We ran DFT-HSE06 on Yb4SiSe3 [#13] (remark: doubtful: it includes the strain energy of another functional's geometry) and found that its energy per atom referenced to the I4/mmm atomic arrangement is -23.23 meV atom⁻¹. We ran DFT-PBEsol on CrLaCl2F4 [#139] (ferromagnetic (101) planes stacked antiferromagnetically) and found that its mean atomic volume is 22 Å3/atom. When CCl3F3Ge [#12] is calculated with DFT (LDA), the electron band mass is 2.09 m_e. When AgPrO3 [#167] is calculated with SevenNet-0 (machine-learned potential), the E_f is -1.6 eV/atom. We ran DFT-r2SCAN on AlPtCoTi [#119] and found that its E_f is -0.8 eV/atom. We ran DFT-r2SCAN on Ga2CaGeO6 [#148] and found that its E_f is -2.3 eV/atom. We ran PET-OMat-S (machine-learned potential) on GaZr3C [#221] and found that its vL (polycrystal) is 5.892 km s⁻¹, its transverse acoustic velocity vT in polycrystalline form is 3.183 km s⁻¹ and its ΘD (elastic) is 401.1 K. When Zn4La4SiGe3 [#5] is calculated with SG4, the D(E) averaged from about 0.4 eV below to about 0.4 eV above EF is 0.551 states/eV per atom. We ran r²SCAN+SOC on PtLaGe2Si [#107] and found that its E_f is -0.8 eV/atom. We ran DFT-PBEsol on nickel digermanide [#12] (+3% [100] uniaxial strain, lateral dimensions fixed) and found that its D(E) averaged from about 0.2 eV below to about 0.2 eV above EF is 0.365 states/eV per atom, its strain energy per atom is 7.669 meV atom⁻¹ and its uniaxial stress (tension positive) is 5.395 GPa. When Cu6AgNi [#10] is calculated with HSEsol+SOC, the D(E) averaged from about 0.2 eV below to about 0.2 eV above EF is 0.237 states/eV per atom. When NbHfZnC [#10] (in the unit cell of MgHfNbC) is calculated with DFT-r2SCAN, the bulk modulus is 79 GPa. We ran PET-OMat-S (machine-learned potential) on AgPt [#166] ((0001)-plane biaxial strain: +1%, cell clamped out of plane) and found that its strain energy per atom is 3.591 meV atom⁻¹ and its average in-plane stress (tensile positive) is 3.400 GPa. We ran DFT-r2SCAN on Zn2OCl2 [Fddd] (+1% uniaxial strain along [001]) and found that its mean atomic volume is 17 Å3/atom. When Zn4CsN2As [#123] is calculated with optPBE-vdW, the E_f is 0.0 eV/atom. We ran GAM on GaInPd4Nb2 [#47] (+2.25% [001]/[100] shear strain) and found that its D(E) averaged from about 0.2 eV below to about 0.2 eV above EF is 0.728 states/eV per atom, its strain energy per atom is 2.995 meV atom⁻¹ and its shearing stress is 2.549 GPa. We ran DFT-r2SCAN on AgScS2O8 [C2/m] and found that its mean Sc-site bond distance (CN = 6) is 2.093 Å. When Ni2Ir2Ge3Si [#6] (biaxial ε∥ = +3%, (010) plane) is calculated with WC, the D(E) averaged from about 0.2 eV below to about 0.2 eV above EF is 0.405 states/eV per atom. We ran DFT (LDA) on ZnFe3 [#166] and found that its magnetic moment is 0.0 μ_B/atom. When Ti8AgPdZn2 [I4/mmm] (-1% uniaxial strain along [001]) is calculated with DFT-PBEsol, the D(E) averaged from about 0.4 eV below to about 0.4 eV above EF is 0.755 states/eV per atom, the strain energy per atom is 0.303 meV atom⁻¹ and the uniaxial stress (tension positive) is -0.473 GPa. When Co5Ir2Ag3 [#156] is calculated with PET-OMat-S (machine-learned potential), the lowest zone-center optical phonon frequency (negative if imaginary) is 22.36 cm-1. We ran r²SCAN+D3(BJ) on C13H16Ru [#2] (pressurized to 2 GPa) and found that its mean atomic volume is 7 Å3/atom. As measured, C13H16Ru (P-1) at ambient pressure has a volume of 8.54 Å³/atom (100 K, diffraction). When Cu3AgNi2 [#123] is calculated with EAM (force field) (remark: doubtful: it relaxed to a cell whose proportions differ from the given one's by over 8%), the C44 is 57.75 GPa, the ν_VRH is 0.346, the vL (polycrystal) is 4.274 km s⁻¹, the transverse acoustic velocity vT in polycrystalline form is 2.072 km s⁻¹ and the ΘD (elastic) is 297.3 K. We ran DFT-PBEsol on Zr4ZnC2Bi [P-6m2] and found that its reflectance at 589 nm is 48.60 %, its refractive index at a wavelength of 589 nm is 2.671, its optical extinction coefficient at a wavelength of 589 nm is 2.704, its refractive index at a wavelength of 193 nm is 1.824 and its optical extinction coefficient at a wavelength of 193 nm is 2.341.